crystal & symmetry & case & theory & result & measured \\
\hline
L12 YTl$_{3}$ & - & - & DFT (PBEsol) & bulk elastic modulus 59 GPa & - \\
LuYAl2O6 & R32 & - & DFT (PBEsol) & hole conductivity effective mass (directional harmonic mean) 0.891 m_e & - \\
cubic BaZrO$_{3}$ & Pm-3m, cubic & initial space group R3m & DFT (LDA) & relative energy vs. the Pm-3m polymorph 0.00 meV/atom; Poisson's ratio ν$_{H}$ in the Hill approximation 0.253; longitudinal sound velocity v$_{l}$ (polycrystalline) 6.998 km/s; speed of sound (shear waves, polycrystal) 4.025 km/s; Debye temperature from elastic wave velocities 548.0 K & Poisson's ratio = 0.237 (polycrystal, 96% dense, 298 K), Debye temperature = 544 K (from elastic constants, ultrasonic pulse echo) \\
KMn$_{3}$F$_{7}$ & Imma, orthorhombic & - & DFT (r2SCAN) & net spin moment 0.0 μB per atom & - \\
Cd$_{2}$ZnSTe$_{2}$ & Imm2, orthorhombic & (001) biaxial strain, ε = -1% & HSE06@PBE & calculated minimum direct band gap 1.468 eV & - \\
Mo2S2TeSe & P3m1 & +1% uniaxial strain along [11-20] & rev-vdW-DF2 & strain energy 0.982 meV/atom; uniaxial tensile stress (negative in compression) 1.660 GPa & - \\
Sn5Ge3O8 & Imm2 & +0.75% biaxial strain in the (001) plane & rVV10 & strain energy 1.018 meV/atom; mean in-plane stress σ$_{∥}$ (positive = tensile) 1.215 GPa & - \\
BC$_{2}$As & Pmm2, orthorhombic & - & DFT (PBEsol) & lattice parameter along the a axis 2.930 Å; cell length b 2.939 Å; lattice parameter c 4.261 Å; mass per unit volume 4.967 g cm⁻³; average nearest-neighbour interatomic distance 1.750 Å; smallest first-neighbour distance of boron 1.684 Å & - \\